| compound | space group | system | theory | remark | result | measured |
|---|---|---|---|---|---|---|
| PbAl2Te4 | Pccn | temperature: 600, bands: hse06, carriers: holes, doping: 19 | strained cells' stresses (r2SCAN) | - | longitudinal modulus used as AMSET input 28 GPa | - |
| PoSe3 | P2/m, monoclinic | - | optB86b-vdW | - | atomic volume 27.3 Å³ per atom | - |
| YGaTe2 | R-3m | - | r2SCAN+rVV10 | - | E_f -1.06 eV/atom | - |
| tungsten diselenide | P63/mmc, hexagonal | - | r2SCAN with independent particles and HSE06's gap, where absorption reaches 1 per μm | by direct transitions alone, 0.92 eV above the indirect gap | photon energy at which the absorption coefficient reaches 1 μm⁻¹ 2.13 eV | - |
| TiFeRuSi(331) | F-43m, cubic | without spin polarization | r2SCAN | may be polar | surface energy γ 3.09 J m⁻² | - |
| Cu6Mn2S5 | Cc, monoclinic | temperature: 300 | r2SCAN | without scattering by spins | r2SCAN-BTE phonon thermal conductivity at 300 K, maximised over all directions 1.04 W/m·K; lattice contribution to the thermal conductivity at 300 K (directional average, single isotope per element, r2SCAN + BTE) 0.94 W/m·K; lattice thermal conductivity along the a axis at 300 K from the Boltzmann transport equation with r2SCAN 1.04 W/m·K; κph(300 K) parallel to b from the Peierls–Boltzmann equation at the r²SCAN level 1.02 W/m·K; lattice thermal conductivity along the c axis at 300 K (BTE, r2SCAN) 0.75 W/m·K | - |
| Sc2Hg2O(331) | Fd-3m, cubic | - | PBEsol | - | surface energy γ 0.96 J m⁻² | - |
| Ta2V4O9 | P-3c1 | - | r2SCAN+U with independent particles and r2SCAN+U's gap, where absorption reaches 1 per μm | - | photon energy at which the absorption coefficient reaches 1 μm⁻¹ 1.73 eV | - |
| Al17P6 | P-4m2, tetragonal | spin-orbit: if heavy | phonons alone in r2SCAN, at 300 K | - | r2SCAN electron-phonon resistivity at 300 K, SOC-corrected where applicable 23.53 μΩ cm; electronic mean free path ℓ at T = 300 K from r²SCAN, with any spin–orbit coupling correction included 9.1 nm | - |
| lithium perrhenate | I41/a, tetragonal | - | r2SCANh | - | atomic volume 12.8 Å³ per atom | LiReO4 (P-1): volume 14.47 Å³/atom (diffraction) |
| L12 triiron aluminide | - | - | PBEsol | - | e-ph-limited resistivity at 300 K, minimised over current direction 19.47 μΩ cm; average phonon-limited current spin polarization 47 %; abs(mean current spin polarization), e–ph scattering only 47 %; largest phonon-limited transport spin polarisation along any direction 47 % | - |
| LiAg6Au(100) | P4/mmm, tetragonal | - | r2SCAN | - | surface energy γ 0.98 J m⁻² | - |
| primitive tetragonal HoRh4B4 | - | - | r2SCAN | - | E_f -0.65 eV/atom | - |
| MgHfWO6 | R3, rhombohedral | - | r2SCAN | - | E_f -2.94 eV/atom | - |
| zirconium diselenide | Fd-3m, cubic | - | r2SCAN+rVV10 | - | atomic volume 26.0 Å³ per atom | - |
| CdAu2SiS4 | P-4 | - | r2SCAN | - | B0 9 GPa | - |